[r2SCAN meta-GGA] Sc12Co6Te (Im-3): bulk modulus = 77 GPa
[r2SCAN meta-GGA] GdMn2 (R-3m): bulk modulus = 49 GPa
[r2SCAN meta-GGA] Co5Al6 (P-3m1): bulk modulus = 152 GPa
[r2SCAN meta-GGA] NaPt4Si3 (P4/mmm): bulk modulus = 161 GPa
[r2SCAN meta-GGA] C15 CaIr2 (Fd-3m): bulk modulus = 180 GPa
[r2SCAN+rVV10] Sr3(AsO4)2 (R-3m): bulk modulus = 97 GPa
[r2SCAN meta-GGA] Fe7Ni5 (P4/mmm): bulk modulus = 185 GPa
[r2SCAN meta-GGA] Lu3Ni6Si2 (Im-3m): bulk modulus = 140 GPa
[r2SCAN meta-GGA] La2Zn2Cl (R-3m): bulk modulus = 52 GPa
[r2SCAN meta-GGA] Fe3Co4In (P4/mmm): bulk modulus = 189 GPa
[r2SCAN meta-GGA] GaO (Imm2): bulk modulus = 76 GPa
[r2SCAN meta-GGA] TiNb5C4 (R-3m): bulk modulus = 243 GPa
[r2SCAN meta-GGA] Zr2S3 (P21/m): bulk modulus = 80 GPa
[r2SCAN meta-GGA] alpha-ThSi2-type LaGe2 (I41/amd): bulk modulus = 70 GPa
[DFT (PBEsol)] W2CoB2 (Immm): bulk modulus = 359 GPa
[DFT (PBEsol)] Ni3Sb2Te2 (Cm): bulk modulus = 93 GPa
[r2SCAN meta-GGA] rock-salt SrTe: bulk modulus = 35 GPa; vs measured: bulk modulus 40 GPa (powder, high-pressure X-ray diffraction)
[r2SCAN meta-GGA] Mg2Si5N8 (Cc): bulk modulus = 165 GPa
[r2SCAN+U+rVV10] MnIn2I8 (C2/c): bulk modulus = 12 GPa
[DFT (PBEsol)] MnCoAl5 (Cmcm): bulk modulus = 128 GPa
[r2SCAN+U] orthorhombic CaMoO3: bulk modulus = 179 GPa
[r2SCAN+rVV10] Sc2TeS2 (Immm): bulk modulus = 57 GPa
[r2SCAN+rVV10] C6O2F4 (P21/c): bulk modulus = 15 GPa
[r2SCAN meta-GGA] FeO (P-1): bulk modulus = 191 GPa; vs measured: FeO (NaCl type, Fm-3m): bulk modulus 153 GPa
[r2SCAN meta-GGA] ordered SrSe0.25S0.75 (C2/m): bulk modulus = 50 GPa
[r2SCAN meta-GGA] Sc2O2S (P63/mmc): bulk modulus = 151 GPa
[r2SCAN meta-GGA] FeCo8 (I4/mmm): bulk modulus = 205 GPa
[DFT (PBEsol)] Hf5CuSn3 (P63/mcm): bulk modulus = 129 GPa
[r2SCAN meta-GGA] Zr3Co8Cu (R3m), non-spin-polarized: bulk modulus = 206 GPa
[r2SCAN meta-GGA] Ba3NiSb2O9 (P63/mmc): bulk modulus = 117 GPa
[r2SCAN meta-GGA] BaNb4O6 (P4/mmm): bulk modulus = 203 GPa
[r2SCAN+U] CuV2O6 (P-1): bulk modulus = 39 GPa